First-principles data

With GGA-PBE, we obtain for trigonal Bi2GaTl (P3m1) (constrained to the InGaBi2 lattice) (remark: doubtful) a ⟨v_F⟩ of 3.352 10⁵ m/s.

Calculations on rhombohedral ZrHfCSe (R3m) with WC (remark: doubtful) yield a ⟨v_F⟩ of 5.439 10⁵ m/s.

With r²SCAN+rVV10, we obtain for orthorhombic In3Au (Immm) (remark: doubtful) a ⟨v_F⟩ of 12.02 10⁵ m/s.

Calculations on AuCd (Pm-3m) (on the lattice of AuZn) with LDA (VWN) (remark: doubtful) yield a ⟨v_F⟩ of 15.91 10⁵ m/s.

With revPBE, we obtain for hexagonal manganese(II) telluride (P63/mmc) a ⟨v_F⟩ of 3.416 10⁵ m/s and a largest local magnetic moment (spin contribution) of 3.705 μB. Experiment gives it an ordered moment of 5 μB (NiAs type, for Mn).

Calculations on hexagonal hafnium mononitride (P63/mmc) (at 10 GPa) with GGA-PBEsol (remark: doubtful) yield a ⟨v_F⟩ of 5.205 10⁵ m/s.

Calculations on Heusler FeCo2In (Fm-3m) (at 9 GPa) with GGA-PBEsol yield a ⟨v_F⟩ of 5.847 10⁵ m/s and a largest local magnetic moment (spin contribution) of 2.759 μB.

Calculations on Cu3Au-type Cu3Pd with LDA (VWN) (remark: doubtful) yield a ⟨v_F⟩ of 6.200 10⁵ m/s.

With RPBE, we obtain for cubic SnZn2Hg (F-43m) a ⟨v_F⟩ of 11.06 10⁵ m/s.

With r²SCAN, we obtain for cubic Ni3Cu (Pm-3m) (at 2 GPa) a ⟨v_F⟩ of 3.547 10⁵ m/s and a largest local magnetic moment (spin contribution) of 0.610 μB.

Calculations on rhombohedral CuAl (R-3m) (+1% biaxial strain in (10-10), no Poisson relaxation) with LDA (remark: doubtful) yield a ⟨v_F⟩ of 7.749 10⁵ m/s.

Calculations on cubic BeCo2Ti (Fm-3m) with GGA-PBEsol yield a ⟨v_F⟩ of 3.373 10⁵ m/s.

With GGA-PBE, we obtain for orthorhombic InCd (Pmmn) (remark: doubtful) a ⟨v_F⟩ of 11.21 10⁵ m/s.

Calculations on HfTiN2 (P-6m2) (on the lattice of HfZrN2) with GGA-PBE (remark: doubtful) yield a ⟨v_F⟩ of 3.503 10⁵ m/s.

With r²SCAN, we obtain for monoclinic AlGa (C2/m) (ε_biax = +2% in the (001) plane) a ⟨v_F⟩ of 13.60 10⁵ m/s, a strain energy of 5.527 meV per atom and a mean in-plane stress (negative in compression) of 2.352 GPa.

With r²SCAN, we obtain for Nb3Sn (Pm-3m) (-1.5% biaxial strain in the (111) plane, other dimensions held) (remark: doubtful) a ⟨v_F⟩ of 3.138 10⁵ m/s.

With GGA-PBEsol, we obtain for hexagonal YGdTe2 (P-6m2) a ⟨v_F⟩ of 1.799 10⁵ m/s and a largest local magnetic moment (spin contribution) of 6.994 μB.

Calculations on hexagonal zirconium mononitride (P63/mmc) (+0.5% [0001] uniaxial strain) with GGA-PBEsol (remark: doubtful) yield a ⟨v_F⟩ of 4.758 10⁵ m/s.

With LDA, we obtain for CsCl-type AuLu (ε_biax = +3% in the (001) plane) a ⟨v_F⟩ of 6.800 10⁵ m/s.

With GGA-PBE, we obtain for Co2AgCu (P-6m2) a ⟨v_F⟩ of 3.214 10⁵ m/s, a spin polarisation in the vicinity of the Fermi level of -68.38 %, a largest local magnetic moment (spin contribution) of 1.745 μB, a direction-averaged Drude plasma frequency of 6.374 eV, a basal-plane Drude plasma energy ħω_p of 6.731 eV and a ħω_p,c of 5.593 eV.

With GGA-PBE, we obtain for cubic LiGa3 (Pm-3m) (remark: doubtful) a ⟨v_F⟩ of 11.69 10⁵ m/s.

Calculations on cubic rhenium trioxide (Pm-3m) (+2% [001] uniaxial strain) with LDA yield a ⟨v_F⟩ of 8.945 10⁵ m/s, a strain energy of 9.919 meV per atom and a stress along the uniaxial loading direction (positive for tension) of 12.44 GPa.

Calculations on cubic FeCo2Si (Fm-3m) with RPBE yield a ⟨v_F⟩ of 3.193 10⁵ m/s and a largest local magnetic moment (spin contribution) of 2.795 μB. As measured, it has an ordered moment of 2.6 μB (L2_1 full Heusler, for Fe, 300 K, XMCD at L2).

Calculations on trigonal FeMnTe2 (P-3m1) with GGA-PBEsol yield a ⟨v_F⟩ of 3.309 10⁵ m/s and a largest local magnetic moment (spin contribution) of 3.426 μB.